{"formula": "CsCl-type VRu", "xc": "LDA", "V/N [A^3/atom]": 13, "measured": "volume = 13.37 Å³/atom (diffraction)"}
{"formula": "Ag2CO3", "sg": "P21/m", "xc": "vdW-DF-C09", "theoretical E_gap [eV]": 0.5, "measured": "band gap = 2.5 eV (monoclinic)"}
{"formula": "Zn3S2Se", "sg": "P3m1, #156", "case": "under biaxial strain of +3.6% in the (0001) plane", "xc": "PBEsol", "total (electronic + ionic) dielectric constant": 10}
{"formula": "CdZnSe2", "sg": "R3m, #160", "xc": "vdW-DF-cx", "V/N [A^3/atom]": 25}
{"formula": "NbZr2GeO8", "sg": "Pmm2, #25", "xc": "PBEsol", "heat of formation [eV/atom]": -2.8}
{"formula": "CoRu", "sg": "Cmmm, #65", "case": "under an applied pressure of 6 GPa", "xc": "PBEsol", "mean density of states in a window of roughly ±0.2 eV centred on EF [states/eV per atom]": 1.575, "average Fermi velocity [10⁵ m/s]": 3.340, "near-EF spin polarization [%]": -18.96, "highest spin magnetic moment among all atomic sites [μB]": 1.555}
{"formula": "InGa5AlSb7", "sg": "R3m, #160", "case": "under biaxial strain of +1.6% in the (10-10) plane", "xc": "PBE", "lattice parameter c [Å]": 77.37, "D_calc [g/cm^3]": 5.034, "mean distance to the closest neighbouring atom [Å]": 2.720, "shortest In nearest-neighbour distance [Å]": 2.808, "longest In–neighbour distance in the first coordination sphere [Å]": 2.890, "perpendicular strain ε⊥ along the (10-10) normal [%]": -0.936}
{"formula": "BaSrTi2O6", "sg": "Amm2", "case": "+2.4% biaxial strain in the (001) plane, other dimensions held", "xc": "rigid-ion Morse (force field)", "remark": "doubtful", "strain-induced change in total energy [meV atom⁻¹]": 16.80, "average in-plane stress (tensile positive) [GPa]": 8.505}
{"formula": "ScNiSb", "sg": "F-43m", "case": "on the lattice of LuNiSb", "xc": "PBEsol", "theoretical E_gap [eV]": 0.2, "measured": "unstrained ScNiSb (F-43m): band gap = 0.38 eV (Arrhenius fit of resistivity)"}
{"formula": "La3AgSnS7", "sg": "P63, #173", "xc": "MACE-MPA-0 (machine-learned potential)", "V/N [A^3/atom]": 24}
{"formula": "Ti2PtCo", "sg": "P4/mmm, #123", "xc": "PBE", "V/N [A^3/atom]": 15}
{"formula": "TaZrTi2O8", "sg": "Cmm2", "xc": "PBEsol", "theoretical E_gap [eV]": 0.0}
{"formula": "2H-CuInO2", "sg": "P63/mmc", "xc": "GW (G₀W₀@PBEsol)", "theoretical E_gap [eV]": 1.5}
{"formula": "GdNi5", "sg": "P6/mmm, #191", "xc": "WC", "mean density of states in a window of roughly ±0.2 eV centred on EF [states/eV per atom]": 1.175, "near-EF spin polarization [%]": -4.78}
{"formula": "Y3BiO4Se2", "sg": "Amm2, #38", "xc": "PBEsol", "hole effective mass (harmonic mean over directions) [m_e]": 0.582}
{"formula": "Ba2ZrRuO6", "sg": "P4/mmm, #123", "xc": "PBE", "D_calc [g/cm^3]": 6.597, "mean distance to the closest neighbouring atom [Å]": 2.212, "unit cell dimension a [Å]": 4.143, "lattice parameter c [Å]": 8.257, "mean distance d_avg of the 6 nearest atoms from the Zr site [Å]": 2.088}
{"formula": "BaYMn2O5", "sg": "P4/mmm, #123", "case": "ferromagnetic (001) planes stacked antiferromagnetically", "xc": "LDA", "net magnetization [μ_B/atom]": 0.0, "measured": "BaYMn2O5 (P4/nmm): saturation moment per atom = 0.1056 μB (powder, magnetization)"}
{"formula": "perovskite KCoF3", "sg": "Pm-3m, #221", "xc": "WC", "highest spin magnetic moment among all atomic sites [μB]": 2.511, "measured": "ordered moment = 3.3 μB (perovskite, for Co)"}
{"formula": "Zn2SnSiO6", "sg": "R3", "xc": "PBEsol", "hole effective mass (harmonic mean over directions) [m_e]": 2.117}
{"formula": "In4Te2SeS", "sg": "I-4m2, #119", "xc": "PET-MAD-S 1.6 (machine-learned potential)", "lowest optical phonon frequency at Γ (imaginary shown as negative) [cm⁻¹]": -67.72}
{"formula": "W2TeO9", "sg": "Imma", "case": "Imma order with 67% unlike pairs", "xc": "r2SCAN", "remark": "doubtful: it includes the strain energy of another functional's geometry", "heat of formation [eV/atom]": -1.8}
{"formula": "ZnGeO3", "sg": "Cm", "xc": "PBE", "D_calc [g/cm^3]": 5.393, "mean distance to the closest neighbouring atom [Å]": 1.854, "unit cell dimension a [Å]": 12.68, "unit cell dimension b [Å]": 3.017, "lattice parameter c [Å]": 6.188, "β (conventional cell) [deg]": 104.6}
{"formula": "RuNiI6", "case": "sheet", "xc": "PBEsol", "remark": "doubtful", "highest spin magnetic moment among all atomic sites [μB]": 0.503}
{"formula": "InGaP2", "sg": "Pmn21", "case": "-1.5% biaxial strain in the (001) plane", "xc": "r2SCAN", "total (electronic + ionic) dielectric constant": 12}